With B3PW91, we obtain for Ga4B3P7 (R3m) a calculated band gap of 1.88 eV.
Calculations on Cd2Zn2S3Se (Amm2) with mBJ yield a calculated band gap of 2.49 eV.
Calculations on Li2MgZnN2 (R3m) with DSH yield a calculated band gap of 3.15 eV.
Calculations on Ba3SrIn4N4 (I4mm) with AM05 yield a calculated band gap of 0.00 eV.
Calculations on TiPtPd2 (Cmcm) (lattice fixed to that of TiPtNi2) with DFT (PBEsol) yield a calculated band gap of 0.00 eV.
Calculations on rhombohedral BaBiO3 (-0.8% axial strain in the [0001] direction) with DFT (PBEsol) (remark: doubtful: the gap is so narrow that the bands may be crossed or inverted) yield a calculated band gap of 0.13 eV.
With RS-DDH, we obtain for TlO3Cl (R3m) a calculated band gap of 6.66 eV.
Calculations on fluorite CdF2 (Fm-3m) (-2.25% axial strain along [111] at fixed cross-section) with TASK yield a calculated band gap of 5.48 eV. Measurements on unstrained CdF2 (cubic fluorite, Fm-3m) find a band gap of 8.0 eV.
With B1WC, we obtain for Mg4Te7O (R3) a calculated band gap of 1.20 eV.
Calculations on ordered In0.75Ga0.25P (P3m1) with B1WC yield a calculated band gap of 1.31 eV. Experimentally, In0.75Ga0.25P (P63mc) has a band gap of 1.6 eV (nanostructure, 10 K, photoluminescence assigned to band-to-band emission).
Calculations on SrGa2S2Se2 (Cccm) with MVS yield a calculated band gap of 3.17 eV.
Calculations on Lu3RhNi2 (P4/mmm) (on the lattice of Sc3RhNi2) with hybrid DFT (HSE06) yield a calculated band gap of 0.00 eV.
Calculations on TiZrTaSe6 (P3m1) (-0.75% biaxial strain parallel to (0001)) with rVV10 yield a calculated band gap of 0.00 eV.
Calculations on ZnNiSb2 (P-3m1) with PBEsol+DMFT yield a calculated band gap of 0.00 eV.
With DFT (r2SCAN), we obtain for Rb2VF4 (I4/mmm) (+1% biaxial strain parallel to (001)) a calculated band gap of 1.88 eV.
With rev-vdW-DF2, we obtain for Na3H2At (I4/mmm) (-2% biaxial strain parallel to (001)) a calculated band gap of 3.46 eV.